First-principles data

compound  space group  case  method  remark  result  experiment
AlBN2  P3m1  +0.5% biaxial strain in the (0001) plane  rSCAN  -  calculated minimum direct band gap 5.598 eV  -
TiRhAs  F-43m  -  GW (G0W0@HSE06)  -  calculated minimum direct band gap 2.221 eV  -
W2Mo2S7Se  P3m1  -1.5% biaxial strain in the (0001) plane  rVV10  -  atomic volume 18.5 A^3/atom  -
BaLa3Zn2  P4mm  -  PET-OMat-S (machine-learned potential)  without LO-TO splitting  highest-frequency Γ mode without LO–TO splitting 117 1/cm  -
CuNbF6  Fm-3m  -  PBEsol  -  electron effective mass m* 3.45 mₑ  -
HfTiGe2O8  I-4  at 4 GPa  LDA  -  atomic volume 9.5 A^3/atom  -
Au2Cu2SnIn  I4mm  -  HSE06  -  calculated VBM–CBM gap 0.00 eV  -
Y6MoO12  R-3  +3% shear strain between [11-20] and [1-100]  r2SCAN  -  static dielectric constant ε0 28.3  -
PtSe  R3m  -  PET-OMAD-S (machine-learned potential)  without LO-TO splitting  highest-frequency Γ mode without LO–TO splitting 229 1/cm  -
Hf6N2O  P-31m  on the lattice of Ti6N2O  PBEsol  -  intrinsic resistivity at 300 K 35.1 μΩ·cm  -
AgCuO2  Pmna  -  PBEsol+DMFT  -  calculated VBM–CBM gap 0.00 eV  -
CaNi3ZnAl  P2/m  -  HISS  -  mean density of states in a window of roughly ±0.2 eV centred on EF 0.361 states/eV per atom; VRH shear modulus G 52.45 GPa; isotropic Young's modulus in the Voigt–Reuss–Hill (VRH) scheme 135.3 GPa; ν (Hill average) 0.290; longitudinal wave velocity of the polycrystalline aggregate 5.546 km/s; shear sound speed (polycrystalline) 3.018 km/s  -
Hf4Ir4Bi3Sb  P-43m  -  MACE-MPA-0 (machine-learned potential)  -  formation energy from the elements -0.66 eV atom⁻¹  -
monoclinic Ga2O3  -  +2% uniaxial strain along [010]  r2SCAN  without LO-TO splitting  highest-frequency Γ mode without LO–TO splitting 756 1/cm  unstrained Ga2O3 (beta, monoclinic, C2/m): highest zone-centre phonon 767.3 cm⁻¹ (293 K, polarized micro-Raman)
Li2LaAlTe4  P2/m  -  PET-MAD-S 1.6 (machine-learned potential)  -  wavenumber of the lowest-lying optical phonon at the Brillouin zone centre (negative if imaginary) -49.67 1/cm  -
La5Si2O12  C2/m  -  PBEsol  -  mean density of states in a window of roughly ±0.4 eV centred on EF 0.576 states/eV per atom; VRH shear modulus G 55.58 GPa; isotropic Young's modulus in the Voigt–Reuss–Hill (VRH) scheme 148.1 GPa; highest Γ-point phonon frequency of the simulation cell 678.4 1/cm; ν (Hill average) 0.332; longitudinal wave velocity of the polycrystalline aggregate 6.143 km/s  -
Mn3Co  Pm-3m  on the lattice of Mn3Ir  LDA  -  calculated VBM–CBM gap 0.00 eV  -
ZnIn2GeO6  R-3  -  LAK  doubtful: it includes the strain energy of another functional's geometry  formation energy from the elements -1.82 eV atom⁻¹  -
AsSAt  P21/m  -  PBEsol  -  formation energy from the elements -0.24 eV atom⁻¹  -
FePt2Zn  P4/mmm  -  PET-OMat-S (machine-learned potential)  -  formation energy from the elements -0.40 eV atom⁻¹  -
Os2Se5  C2/m  -  r2SCAN  -  Se-site bond distance averaged over the first neighbor shell 2.476 Å  -
Au3AgCu2  P4/mmm  -  EAM (force field)  without LO-TO splitting  highest-frequency Γ mode without LO–TO splitting 193 1/cm  -
PdAuAgCu  P4mm  -  PET-OMAD-S (machine-learned potential)  -  atomic volume 14.8 A^3/atom  -
ScAgNiSn  F-43m  -  MS2  -  atomic volume 16.9 A^3/atom  -
GaAlSTe2  Cc  -  PET-OMat-S (machine-learned potential)  -  formation energy from the elements -0.53 eV atom⁻¹  -
Bi2Si2O7  C2/m  -  PBEsol  -  calculated VBM–CBM gap 2.30 eV  -
AgHg2I5  P1  -  r2SCAN  -  length of lattice vector a 7.199 Å; b 7.240 Å; c 8.001 Å; mass density 5.585 g/cm^3; mean nearest-neighbour distance 2.743 Å; mean Hg–neighbor distance (4 nearest neighbors) 2.878 Å  -
MgMoN2  P63/mmc  -0.8% uniaxial strain along [11-20]  HSE06  -  calculated minimum direct band gap 2.358 eV  -
AgSn4  Ccce  -  HSE06  -  compression modulus 56 GPa  -
SrBO3  P1  -  PBEsol  -  Debye temperature derived from elastic moduli 381.5 K  -
Ge5SSeTe3  Cm  +2% biaxial strain in the (001) plane, other dimensions held  r2SCAN+SOC  -  calculated minimum direct band gap 0.930 eV  -
Cs4Ca2Te3S  Cm  -  PBEsol  -  atomic volume 45.2 A^3/atom  -